Simulation summary

Q: What does MS1 give for Pd4Si (P4/nmm, no. 129) (+3.6% [100]/[001] shear strain)?
A: The N(E) within ~0.2 eV of E_F is 0.390 states/eV per atom.

Q: What does optB88-vdW give for Ta2VFe3 (P63/mmc, no. 194) (remark: doubtful: it includes the strain energy of another functional's geometry)?
A: The formation energy per atom is -0.23 eV atom⁻¹.

Task: estimate the MACE-MPA-0 (machine-learned potential) result for Fe3Se (Cmcm, no. 63).
Answer: bulk elastic modulus 84 GPa

Q: What does PBEsol give for MnAg3 (Pm-3m, no. 221) (remark: not the ground state)?
A: The elastic stiffness constant C12 is 102.8 GPa, the elastic stiffness constant C44 is 52.17 GPa, the largest atomic spin magnetic moment is 4.034 μ_B, the ν (Hill average) is 0.374, the polycrystalline longitudinal sound velocity is 3.988 km/s and the v_t (polycrystal) is 1.790 km/s.

Task: estimate the SevenNet-0 (machine-learned potential) result for CoNiAgCu (Pmm2).
Answer: bulk elastic modulus 134 GPa

Q: What does mBEEF give for MoAl4 (I4/m)?
A: The volume per atom is 15.0 Å3/atom.

Task: estimate the evGW@r²SCAN result for BAl3P4 (Amm2, no. 38).
Answer: calculated E_g (direct) 2.078 eV

Task: estimate the rVV10 result for CH7N7O4 (Pc, no. 7) ((001) biaxial strain, ε = +0.75%) (remark: doubtful).
Answer: conduction-band effective mass 6.38 m_e

Task: estimate the rMS-RPBEl result for BaTi2ZrO6 (P4/mmm, no. 123).
Answer: N(E) within ~0.2 eV of E_F 0.487 states/eV per atom

Task: estimate the LDA result for Hf2PtSe6 (R-3, no. 148) (remark: doubtful: it includes the strain energy of another functional's geometry).
Answer: formation energy per atom -0.94 eV atom⁻¹

Q: What does HSE06+D3 give for TiBr2Cl (Amm2, no. 38) (with the lattice vectors of ZrBr2Cl)?
A: The average nearest-neighbor distance is 2.487 Å and the ⟨d_NN⟩ (Ti site, 8-fold coordination) is 2.674 Å.

Q: What does AM05 give for wurtz-kesterite Ag2FeSiS4 (parallel spins)?
A: The total magnetic moment per atom is 0.50 μB per atom.

Measurements on SnSe2 (P-3m1) at ambient pressure find a volume of 25.74 Å³/atom (diffraction).
Task: estimate the vdW-DF2 result for 18R-SnSe2 (R-3m, no. 166) (at 2 gigapascals).
Answer: volume per atom 28.4 Å3/atom

Q: What does MACE-MPA-0 (machine-learned potential) give for La4Sc2O (I4/mmm) (remark: doubtful: the cell is unstable against strain in DFT)?
A: The elastic stiffness constant C11 is 44.20 GPa, the elastic stiffness constant C12 is 21.69 GPa, the elastic stiffness constant C13 is 17.07 GPa, the elastic stiffness constant C33 is 58.40 GPa and the elastic stiffness constant C44 is -18.40 GPa.

Task: estimate the vdW-DF-cx result for HfZrO2Se2 (Pmm2).
Answer: volume per atom 19.7 Å3/atom

Task: estimate the r2SCAN result for Cd2TaN3 (C2/m, no. 12) (uniaxial [100] strain of +1.6%) (remark: doubtful).
Answer: conduction-band effective mass 0.30 m_e